Within LDA, tetragonal tin lead oxide (SnPb3O4) (I4mm) (+2.4% isotropic strain within the (001) plane) is found to have a calculated electronic band gap of 1.02 eV.
ZnGeN2 (P-6m2) (at 6 GPa) was studied in PBE+D3(BJ), where its V/N equals 12.1 Å3/atom. In the lab, ZnGeN2 (Pna21) at ambient pressure shows a volume of 11.40 Å³/atom (diffraction).
trigonal scandium gallium aluminum nitride (ScGa2AlN4) (P3m1) was studied in PET-OMAD-S (machine-learned potential), where its enthalpy of formation equals -1.07 eV atom⁻¹.
bütschliite K2CaC2O6 (+1.5% isotropic strain within the (0001) plane) was studied in MACE-MPA-0 (machine-learned potential), where its elastic strain energy equals 2.584 meV atom⁻¹ and its avg. in-plane stress (+ = tension) equals 1.859 GPa.
Within PBEsol, δ′-niobium(III) nitride (-2% isotropic strain within the (10-10) plane) is found to have a minimum optical phonon frequency ω_min at the Γ point (imaginary modes negative) of 178.8 cm⁻¹.
La2RuScO6 (P4/mmm) (at 3 GPa) was studied in PBE, where its magnetic moment equals 0.07 μ_B/atom.
tetragonal manganese platinum nickel nitride (Mn6PtNiN2) (P4/mmm) was studied in LDA, where its V/N equals 9.8 Å3/atom.
W5Si3 (I4/mcm) (-1% uniaxial strain along [001]) was studied in PBEsol, where its length of lattice vector a equals 9.622 angstrom, its c lattice constant equals 4.889 angstrom, its density equals 14.73 g/cc, its average nearest-neighbor distance equals 2.506 angstrom, its shortest bond length from W to its first coordination sphere equals 2.445 angstrom and its distance from W to its farthest first-shell neighbor equals 3.219 angstrom. In experiments on unstrained W5Si3 (tetragonal, I4/mcm), a = 9.645 Å and the density is 14.523 g/cm³.
Within LDA, NaCl-type yttrium(III) phosphide is found to have a V/N of 21.4 Å3/atom. In experiments on YP (Fm-3m), the volume is 22.69 Å³/atom (diffraction).
trigonal calcium zinc antimonide (CaZn2Sb2) (P-3m1) (+1.5% isotropic strain within the (0001) plane) was studied in LDA, where its electronic DOS in a window of about ±0.2 eV centered on the Fermi energy equals 0.074 states/eV per atom, its elastic strain energy equals 3.620 meV atom⁻¹ and its avg. in-plane stress (+ = tension) equals 1.690 GPa.
trigonal SnGe2S3 (P3m1) was studied in PBEsol, where its stiffness matrix element C44 equals 42.66 GPa, its longitudinal sound velocity vl (polycrystalline) equals 4.401 km/s, its polycrystalline transverse sound velocity equals 2.547 km/s and its Debye temperature from elastic constants equals 307.0 K.
Within LDA (VWN)+U, a sheet of cobaltous chloride is found to have a largest local spin magnetic moment μ_spin of 2.662 μ_B.